Computed values

Task: estimate the PBE0@PBE result for ordered In0.25Ga0.75N (P3m1).
Answer: calculated widest gap near the Fermi level 2.388 eV and calculated gap between filled and empty levels 2.388 eV
As measured, In0.25Ga0.75N (alloy, wurtzite, P63mc) has a band gap of 2.71 eV (film, spectroscopic ellipsometry).